Simulation summary

Q: What does PET-OMat-S (machine-learned potential) give for W<sub>3</sub>MoO<sub>12</sub> [Pmm2, No. 25]?
A: The average volume per atom is 14.3 Å³/atom.

Task: estimate the PBE result for Ru<sub>3</sub>MnO<sub>8</sub> [C2/m, No. 12].
Answer: average volume per atom 10.3 Å³/atom

Q: What does PBEsol give for ScInGa<sub>2</sub>O<sub>6</sub> [R3, No. 146] (+0.75% biaxial strain in the (0001) plane)?
A: The average volume per atom is 11.0 Å³/atom.

Task: estimate the PET-OMat-S+D3(BJ) (machine-learned potential) result for cadmium(II) oxide [F-43m, No. 216].
Answer: average volume per atom 16.7 Å³/atom
In the lab, CdO (Fm-3m) shows a volume of 12.94 Å³/atom (diffraction).

Q: What does PBEsol give for Cd<sub>4</sub>Hg<sub>2</sub>SeTe<sub>5</sub> [P3m1, No. 156] (-2.4% biaxial strain in the (0001) plane)?
A: The average volume per atom is 32.4 Å³/atom.

Q: What does PBEsol give for In<sub>2</sub>PAs [P-4m2, No. 115] (+2.25% biaxial strain in the (001) plane)?
A: The average volume per atom is 27.1 Å³/atom.

Q: What does PBE+rVV10L give for Zn<sub>2</sub>NI [P3m1, No. 156]?
A: The average volume per atom is 20.2 Å³/atom.

Q: What does SevenNet-0 (machine-learned potential) give for KAgWCl6 [F-43m]?
A: The average volume per atom is 26.4 Å³/atom.

Task: estimate the MACE-MPA-0 (machine-learned potential) result for NbO4 [P4/mcc].
Answer: average volume per atom 11.1 Å³/atom

Q: What does PBEsol give for HgBa2Ca2Pd3O8 [P4/mmm]?
A: The average volume per atom is 15.7 Å³/atom.

Task: estimate the rev-vdW-DF2 result for SnGeO4 [Cmmm] (at 2.5 GPa).
Answer: average volume per atom 11.1 Å³/atom

Task: estimate the PBE result for Na<sub>2</sub>WSe<sub>4</sub> [Fd-3m, No. 227].
Answer: average volume per atom 28.9 Å³/atom